{"formula": "Na4IrO4", "sg": "I4/m, tetragonal", "case": "(001) slab, 9.4 Å film", "xc": "DFT (PBEsol)", "work function [eV]": 3.26}
{"formula": "lithium antimonide", "sg": "Pm-3m, cubic", "case": "(111) slab, 11.8 Å film", "xc": "DFT-LDA", "work function [eV]": 4.10}
{"formula": "epsilon-Ag3Sn", "sg": "Pmmn, orthorhombic", "case": "(100) slab, 4.8 Å film", "xc": "DFT (PBEsol)", "remark": "doubtful", "work function [eV]": 4.50}
{"formula": "NiCuAl2", "sg": "P4/mmm", "case": "(110) surface, 6.2 Å film", "xc": "r2SCAN meta-GGA", "work function [eV]": 4.73}
{"formula": "GeC5Si2", "sg": "Cm", "case": "(010) surface, 4.5 Å film", "xc": "DFT (PBE)", "work function [eV]": 5.10}
{"formula": "arsenic", "case": "(11-20) thin film, about 10 Å thick, with P for the outermost As", "xc": "DFT (PBE)", "remark": "doubtful", "work function [eV]": 4.97}
{"formula": "rock-salt titanium carbide", "sg": "Fm-3m, cubic", "case": "(001) slab, 10.7 Å film", "experiment": "work function 3.8 eV ((001) face, experiment quoted from Oshima et al.)", "xc": "DFT (PBE)", "work function [eV]": 4.59}
{"formula": "tungsten mononitride", "case": "(11-20) thin film, about 7 Å thick, with Cr for the outermost W", "xc": "DFT-LDA", "work function [eV]": 4.38}
{"formula": "dicalcium cuprate", "sg": "Immm, orthorhombic", "case": "(001) slab, 12.0 Å film", "xc": "DFT (PBEsol)", "work function [eV]": 2.75}
{"formula": "L12 YIn3", "case": "(111) slab, 5.4 Å film", "xc": "DFT-LDA", "work function [eV]": 3.52}
{"formula": "HfZrN2", "sg": "P-6m2", "case": "(11-20) surface, 9.4 Å film", "xc": "DFT (PBEsol)", "work function [eV]": 3.85}
{"formula": "CdNiTiTe4", "sg": "R3m, rhombohedral", "case": "two-dimensional (2D) nanosheet, 1 layer", "xc": "DFT-LDA", "remark": "doubtful", "work function [eV]": 4.79}